Calculated properties

formula & symmetry & system & expt. & theory & remark & result \\
\hline
maldonite (Au2Bi) & - & germanium substitutional on bismuth (GeBi), 1 of 8 replaced & - & DFT (r2SCAN) & doubtful & average DOS within approximately ±0.4 eV of the Fermi level 0.222 states/eV per atom \\
GaAlAsSb & P3m1 & - & - & PET-MAD-S 1.6 (machine-learned potential) & - & atomic volume 26 Å3/atom \\
Mo3Mn3Pt2 & No. 187 & - & - & MACE-MPA-0 (machine-learned potential) & - & G_VRH 74.79 GPa; E_Hill 195.5 GPa; single-crystal elastic constant C11 281.2 GPa; single-crystal elastic constant C12 141.3 GPa; single-crystal elastic constant C13 97.46 GPa; single-crystal elastic constant C33 288.6 GPa \\
In2Ga2AsSb3 & No. 1 & aluminum substitutional on gallium (AlGa) (next to 4 Sb), 1 of 8 replaced & - & DFT (r2SCAN) & - & cell length a 4.400 Å; lattice parameter b 7.638 Å; c lattice constant 7.652 Å; average of the 4 shortest interatomic distances from the doping site 2.663 Å; change in average atomic volume 0.001 % \\
InAlO2 & P63/mmc & neutral Al vacancy, 32-atom cell & - & PBE0 & - & total spin moment per cell 3 Bohr magnetons; largest single-site spin moment (m_max) 0.344 Bohr magnetons \\
HfTi3C2N2 & No. 25 & neutral hafnium vacancy (VHf), calculated in a cell of 32 atoms & - & DFT-PBEsol & - & mean radial shift ⟨Δr⟩ of the defect's first neighbours (negative if inward) 0.048 Å; maximum atomic displacement in the host lattice 0.089 Å \\
B19 TiPt (100) & No. 51 & thickness t = 9.3 Å & - & DFT-PBEsol & doubtful: it includes the strain energy of another functional's geometry & surface energy 2.1 J/m^2 \\
ordered AlAs0.5P0.5 & No. 115 & - & - & rSCAN & - & atomic volume 22 Å3/atom \\
C14 TaCr2 & - & - & volume 14.11 Å³/atom (diffraction) & PET-OMAD-S (machine-learned potential) & - & atomic volume 13 Å3/atom \\
LiZn & - & (111) film, about 14 Å thick, with Pd for the outermost Li & - & DFT-PBE & doubtful & average DOS within approximately ±0.2 eV of the Fermi level 0.309 states/eV per atom \\
HfTi3O8 & Immm & Nb substituting for Ti (site 2 of 2), 1 in 9 & - & DFT-PBEsol & - & cell length a 6.050 Å; lattice parameter b 6.590 Å; c lattice constant 6.607 Å; average of the 6 shortest interatomic distances from the doping site 1.987 Å; change in average atomic volume 1.182 % \\
TiTaSi2 (100) & No. 71 & thickness t = 3.6 Å & - & PW91 & doubtful: it includes the strain energy of another functional's geometry & surface energy 2.0 J/m^2 \\
Pb2ZrTiO6 & No. 99 & nitrogen substitutional on oxygen (NO) (next to 1 Ti and 1 Zr), N doping level: 16.7% & - & WC & - & computed largest spacing between adjacent energy levels near the Fermi level 0.878 eV; computed E_LUMO − E_HOMO 0.000 eV \\
CuInSe2 (11-20) & No. 160 & thickness t = 8.2 Å & CuInSe2 (I-42d): ionisation energy 5.65 eV (single crystal, (011) face, photoelectron spectroscopy) & DFT-PBEsol & - & ionisation energy 4.8 eV \\
A-type Y2O3 (0001) & - & thickness t = 5.8 Å & - & DFT (r2SCAN) & - & ionisation energy 6.6 eV \\
ordered PbS0.5Se0.5 (10-10) & No. 166 & thickness t = 6.1 Å & - & DFT-PBE & - & EA 4.1 eV \\
ordered Ge0.75Si0.25 & No. 160 & - & - & DFT-PBEsol & - & computed largest spacing between adjacent energy levels near the Fermi level 0.303 eV; computed E_LUMO − E_HOMO 0.303 eV \\
Mo3Ru5 & No. 25 & tungsten substitutional on molybdenum (WMo) (next to 4 Mo and 8 Ru), 1-in-12 substitution, +3% biaxial epitaxial strain on (001), i.e. {10-10} referred to the hexagonal parent cell & - & optB86b-vdW & - & average DOS within approximately ±0.4 eV of the Fermi level 1.013 states/eV per atom \\
Al2B4P3N3 & C2 & - & - & RPBE & doubtful & average DOS within approximately ±0.4 eV of the Fermi level 0.186 states/eV per atom \\
Td-WTe2 & - & iodine substitutional on tellurium (ITe) (site 1 of 4), I doping level: 6.25% & - & PBE+D3(BJ) & - & average DOS within approximately ±0.4 eV of the Fermi level 0.281 states/eV per atom \\
marcasite-type RuSb2 (010) & - & thickness t = 16.7 Å & - & PET-MAD-S 1.6 (machine-learned potential) & - & surface energy 1.3 J/m^2 \\
TaW3Se8 & No. 25 & neutral tungsten vacancy (VW) (site 3 of 3), 24-atom supercell, referenced to the pure elements & - & optB88-vdW & doubtful: it includes the strain energy of another functional's geometry & defect formation energy 3.0 eV \\
Ni & Fm-3m & - & saturation moment per atom 0.604 μB (fcc, 0 K) & AM05 & - & net spin moment 0.6 μB per atom \\
VCoSi & No. 62 & - & - & WC & - & computed energy band gap 0.0 eV \\
CdI2-type HfSe2 & - & sheet, 2-layer & - & PBE+D3(BJ) & - & EA 5.0 eV \\
4H-SiC (10-10) & No. 186 & H-terminated 10.7 Å slab & - & DFT-PBE & - & EA 2.4 eV \\
NbBSi2 & R3m & (11-20) surface, 7.8 Å film & - & DFT-PBE & - & average DOS within approximately ±0.2 eV of the Fermi level 0.530 states/eV per atom \\
K2MgH2F2 (001) & No. 139 & thickness t = 19.9 Å & - & DFT-PBEsol & - & z_max − z_min of the slab's atomic positions 17.39 Å; closest atom–atom distance 1.996 Å \\
InAlPAs (11-20) & No. 160 & thickness t = 6.1 Å & - & hybrid DFT (HSE06) & - & ionisation energy 5.7 eV \\
HfSn3S8 & No. 12 & - & - & PET-OMat-S+D3(BJ) (machine-learned potential) & - & formation energy -0.8 eV per atom \\
ordered MoS0.5Se1.5 & No. 10 & sheet, 3-layer & - & PBE+D3(BJ) & doubtful & ionisation energy 4.8 eV \\
Se3S5 & No. 8 & - & - & r2SCAN+D3(BJ) & - & average DOS within approximately ±0.4 eV of the Fermi level 0.422 states/eV per atom \\